First-principles data

compound & symmetry & case & functional & remark & result & lab value \\
\hline
orthorhombic NpAs₂ & Cmce & - & PBEsol & - & density of states within about 0.4 eV of the Fermi level 1.917 states/eV per atom; spin polarisation near the Fermi level 84.72 %; largest spin moment on one atom 3.241 μB & NpAs2 (P4/nmm): ordered moment 1.45 μB (single crystal, for Np, ferromagnetic phase below 18 K, moments along c, neutron diffraction) \\
trigonal ZrTiVN₃ & P3m1 & - & WC & doubtful: it includes the strain energy of another functional's geometry & energy of formation -1.6 eV per atom & - \\
rhombohedral Au₆Si & R3̄ & - & HISS & - & calculated band gap 0.0 eV & - \\
orthorhombic CrAs₂ & Pnnm & - & PET-OMat-S (machine-learned potential) & not the ground state; without LO-TO splitting & top optical phonon 318 cm⁻¹ & - \\
cubic TaTiW₂ & Fm3̄m & - & HSEsol & - & calculated band gap 0.0 eV & - \\
Ag6GeSO8 & I41/amd & -1% biaxial strain in the (001) plane & MS-PBEl & - & energy relative to the unstrained cell 0.945 meV/atom; mean in-plane stress, positive in tension -0.831 GPa & - \\
C49 ZrSi₂ & - & - & PBEsol & - & elastic Debye temperature 588.6 K & Debye temperature 678 K \\
tetragonal CdHgSn₂S₄ & I4̄2m & - & MACE-MPA-0 (machine-learned potential) & - & volume 30 Å³ per atom & - \\
tetragonal Sn₄PbSe₅ & I4/m & -1.2% uniaxial strain along [100] & PET-MAD-S 1.6 (machine-learned potential) & - & energy relative to the unstrained cell 1.032 meV/atom; uniaxial stress, positive in tension -0.956 GPa & - \\
rhombohedral Sc₂InSbO₆ & R3 & on the lattice of Sc2BiSbO6 & SevenNet-0 (machine-learned potential) & - & bulk modulus 42 GPa & - \\
Heusler MnCo₂Ge & - & +1% biaxial strain in the (111) plane & TM & - & density of states within about 0.2 eV of the Fermi level 0.330 states/eV per atom; mean Fermi velocity 4.909 10⁵ m/s; spin polarisation near the Fermi level 98.19 %; largest spin moment on one atom 3.034 μB & unstrained MnCo2Ge (Fm-3m): ordered moment 3.25 μB (for Mn, XMCD) \\
orthorhombic Cd₂CoHgTe₄ & Pmm2 & - & MACE-MPA-0 (machine-learned potential) & - & volume 34 Å³ per atom & - \\
HfTiNbSn & P4mm & - & r2SCAN & - & lattice constant a 3.515 Å; lattice constant c 6.317 Å; density 9.320 g/cm³; mean distance to the nearest neighbour 2.904 Å; shortest distance from Sn to its first shell of neighbours 2.944 Å; longest distance from Sn to its first shell of neighbours 3.515 Å & - \\
tetragonal Au₇Ni & I4/mmm & - & r2SCAN & - & volume 17 Å³ per atom & - \\
tetragonal AgAl₂Se₄ & P4̄2m & - & r2SCAN & - & calculated band gap 0.0 eV & - \\
rhombohedral Mn₂Fe₃Ni₃ & R3̄m & - & MEAM (force field) & - & elastic constant C44 45.80 GPa; Poisson's ratio (Hill average) 0.345; longitudinal speed of sound in a polycrystal 5.526 km/s; transverse speed of sound in a polycrystal 2.687 km/s; elastic Debye temperature 396.2 K & - \\